At the DFT (PBE) level, W2NbCN2 [No. 156] shows an electronic DOS in a window of about ±0.2 eV centered on the Fermi energy of 0.323 states/eV per atom.
According to DFT (PBEsol), rock-salt HfN [Fm-3m] (at 5 GPa) has an electronic DOS in a window of about ±0.2 eV centered on the Fermi energy of 0.295 states/eV per atom, an average vF of 11.21 10⁵ m/s, a direction-averaged Drude plasma frequency of 9.437 eV and a ρ0λ averaged over transport directions of 6.433 10⁻¹⁶ Ω m². As measured, HfN (Fm-3m) has a plasma energy of 7.3 eV (film, 295 K, Drude-Lorentz fit to published optical spectra).
According to WC, AuZnAs [No. 216] has an electronic DOS in a window of about ±0.2 eV centered on the Fermi energy of 0.271 states/eV per atom and an average vF of 7.529 10⁵ m/s.
According to DFT (PBEsol), CaNiCl3 [No. 221] has an electronic DOS in a window of about ±0.2 eV centered on the Fermi energy of 0.284 states/eV per atom, an isotropic shear modulus μ (Hill approximation) of 15.08 GPa, a polycrystalline Young's modulus (Hill) of 41.78 GPa, an elastic stiffness c11 of 105.9 GPa, an elastic stiffness c12 of 37.88 GPa and an elastic stiffness c44 of 8.13 GPa.
According to DFT (PBE), TiCuAl2 [No. 187] has an electronic DOS in a window of about ±0.2 eV centered on the Fermi energy of 0.449 states/eV per atom and an average vF of 3.958 10⁵ m/s.
At the r2SCAN meta-GGA level, rock-salt ZrC [No. 225] (+3% biaxial strain in the (001) plane) shows an electronic DOS in a window of about ±0.2 eV centered on the Fermi energy of 0.131 states/eV per atom, a direction-averaged Drude plasma frequency of 3.212 eV, a Drude plasma frequency for light polarized in the basal plane of 3.228 eV, a Drude plasma energy ħω_p along the c axis of 3.182 eV, a ρ0λ averaged over transport directions of 33.26 10⁻¹⁶ Ω m² and a basal-plane ρλ of 32.78 10⁻¹⁶ Ω m².
At the SCAN level, CuIr [P-6m2] shows an electronic DOS in a window of about ±0.2 eV centered on the Fermi energy of 1.099 states/eV per atom.
According to r2SCAN meta-GGA, Ta2NbCN2 [No. 38] has an electronic DOS in a window of about ±0.2 eV centered on the Fermi energy of 0.217 states/eV per atom, an isotropic shear modulus μ (Hill approximation) of 177.1 GPa, a polycrystalline Young's modulus (Hill) of 445.3 GPa, a νH of 0.257, a polycrystalline longitudinal elastic wave velocity vl of 6.782 km s⁻¹ and a polycrystalline transverse sound velocity of 3.878 km s⁻¹.
At the DFT (PBE) level, Pt2Si [I4/mmm] shows an electronic DOS in a window of about ±0.2 eV centered on the Fermi energy of 0.255 states/eV per atom and an average vF of 10.44 10⁵ m/s.
According to DFT (PBE), breithauptite (NiSb) has an electronic DOS in a window of about ±0.2 eV centered on the Fermi energy of 0.542 states/eV per atom and an average vF of 5.935 10⁵ m/s.
According to DFT (PBEsol), perovskite MgCNi3 (-1.2% biaxial strain in the (001) plane) has an electronic DOS in a window of about ±0.2 eV centered on the Fermi energy of 0.855 states/eV per atom, a direction-averaged Drude plasma frequency of 3.408 eV, a Drude plasma frequency for light polarized in the basal plane of 3.420 eV, a Drude plasma energy ħω_p along the c axis of 3.383 eV, a ρ0λ averaged over transport directions of 10.90 10⁻¹⁶ Ω m² and a basal-plane ρλ of 10.96 10⁻¹⁶ Ω m². Measurements on unstrained MgCNi3 (Pm-3m) find a plasma energy of 2.11 eV (polycrystal, 300 K, Drude-Lorentz fit to infrared conductivity).
At the DFT-LDA level, B2 LuAu [No. 221] shows an electronic DOS in a window of about ±0.2 eV centered on the Fermi energy of 0.485 states/eV per atom and an average vF of 7.037 10⁵ m/s.